{"formula": "pyrite-type GeN2", "sg": "Pa-3", "case": "(001) surface, 9.4 Å film", "xc": "DFT-LDA", "computed band gap [eV]": 1.26}
{"formula": "Ta3WMn2", "sg": "P4/mmm, #123", "xc": "GGA-PBEsol", "computed band gap [eV]": 0.00}
{"formula": "(110) Sc2AsSb surface", "sg": "P4/mmm, #123", "case": "16.9 Å thick", "xc": "r2SCAN meta-GGA", "computed band gap [eV]": 0.00}
{"formula": "(100) BiSb3Te6 surface", "sg": "Imm2, #44", "case": "4.3 Å thick", "xc": "HSE06 hybrid DFT", "computed band gap [eV]": 0.00, "experiment": "bulk BiSb3Te6 (alloy, R-3m): band gap = 0.17 eV (FTIR absorption edge)"}
{"formula": "AsP5", "sg": "Cm, #8", "case": "freestanding sheet, 1-layer slab", "xc": "sX-LDA", "computed band gap [eV]": 1.26}
{"formula": "(110) Ni4CuAl3 surface", "sg": "P4/mmm, #123", "case": "6.1 Å thick", "xc": "HSE06 hybrid DFT", "computed band gap [eV]": 0.00}
{"formula": "(110) MoPt3Cu2 surface", "sg": "P4/mmm, #123", "case": "11.7 Å thick", "xc": "HSE06 hybrid DFT", "computed band gap [eV]": 0.00}
{"formula": "Sc3Rh", "sg": "Pnma, #62", "xc": "HSE06 hybrid DFT", "computed band gap [eV]": 0.00, "experiment": "Sc3Rh (phase not stated): band gap = 0 eV (a metal, no gap)"}
{"formula": "(110) Nb5Cr4Fe surface", "sg": "P4/mmm, #123", "case": "6.5 Å thick", "xc": "r2SCAN+rVV10", "computed band gap [eV]": 0.00}
{"formula": "(100) CrIr2Rh surface", "sg": "Ama2, #40", "case": "8.5 Å thick", "xc": "r2SCAN+rVV10", "remark": "doubtful", "computed band gap [eV]": 0.00}
{"formula": "CoPdSi", "sg": "P4/nmm, #129", "xc": "HSE06 hybrid DFT", "computed band gap [eV]": 0.00}
{"formula": "(010) PbCl2-type europium dichloride surface", "case": "6.6 Å thick", "xc": "GGA-PBEsol", "computed band gap [eV]": 0.85}
{"formula": "Hg2STe", "sg": "Fdd2, #43", "xc": "LAK", "computed band gap [eV]": 0.00}
{"formula": "TiPt3Ag2", "sg": "P2/m, #10", "xc": "r2SCAN meta-GGA", "computed band gap [eV]": 0.00}
{"formula": "MgCd3Ta2Pd18", "sg": "I4mm, #107", "xc": "HSE06 hybrid DFT", "computed band gap [eV]": 0.00}
{"formula": "TiNi2Te3", "sg": "P21/m, #11", "xc": "PBEsol+DMFT", "computed band gap [eV]": 0.00}
{"formula": "CaMgCu", "sg": "P21/c, #14", "xc": "r2SCAN-L", "computed band gap [eV]": 0.00}
{"formula": "MnFe3Ni6", "sg": "P21/m, #11", "xc": "HSE06 hybrid DFT", "computed band gap [eV]": 0.00}
{"formula": "(110) Cr5Mn surface", "sg": "C2/m, #12", "case": "10.6 Å thick", "xc": "GAM", "computed band gap [eV]": 0.00}
{"formula": "(0001) IrPt3Ni3 surface", "sg": "R-3, #148", "case": "8.6 Å thick", "xc": "GGA-PBEsol", "computed band gap [eV]": 0.00}
{"formula": "SnGe4Se2Te3", "sg": "R3m", "case": "(11-20) surface, 6.2 Å film", "xc": "HSE12", "remark": "doubtful: the cell's symmetry or starting geometry may have kept it from a lower structure", "computed band gap [eV]": 1.16}
{"formula": "LaGa2Ge2", "sg": "P-3m1, #164", "xc": "r2SCAN+D3(BJ)+SOC", "computed band gap [eV]": 0.00}
{"formula": "Ba2SeTe", "sg": "Pmmn, #59", "xc": "SCAN", "computed band gap [eV]": 2.02}
{"formula": "SrMg2Ag4", "case": "film with its surfaces parallel to the (100) planes, ~11 Å thick, indexed on the ordered crystal's axes, outermost Ag replaced by Au", "xc": "GGA-PBEsol", "computed band gap [eV]": 0.00}
{"formula": "TaWAu", "sg": "P4/nmm, #129", "xc": "DFT-LDA", "computed band gap [eV]": 0.00}
{"formula": "(001) rubidium triiodide surface", "sg": "Pnma, #62", "case": "14.7 Å thick", "xc": "HISS", "computed band gap [eV]": 3.26}
{"formula": "BaSrY2F10", "sg": "C2/m, #12", "xc": "GGA-PBEsol", "computed band gap [eV]": 6.42}
{"formula": "Cu6InSn", "sg": "P-6m2, #187", "xc": "HSE06 hybrid DFT", "computed band gap [eV]": 0.00}
{"formula": "(100) La3Fe2B2N3 surface", "sg": "I4/mmm, #139", "case": "7.3 Å thick", "xc": "GGA-PBEsol", "computed band gap [eV]": 0.00}
{"formula": "MgCdZn2Se3S", "sg": "Cm, #8", "xc": "GW (G0W0@PBEsol)", "computed band gap [eV]": 2.25}
{"formula": "HfAuAg", "case": "film with its surfaces parallel to the (110) planes, ca. 8 Å thick, outermost silver exchanged for mercury", "xc": "DFT-LDA", "computed band gap [eV]": 0.00}
{"formula": "Co5GeSi4", "sg": "P4/m, #83", "xc": "DFT-LDA", "computed band gap [eV]": 0.00}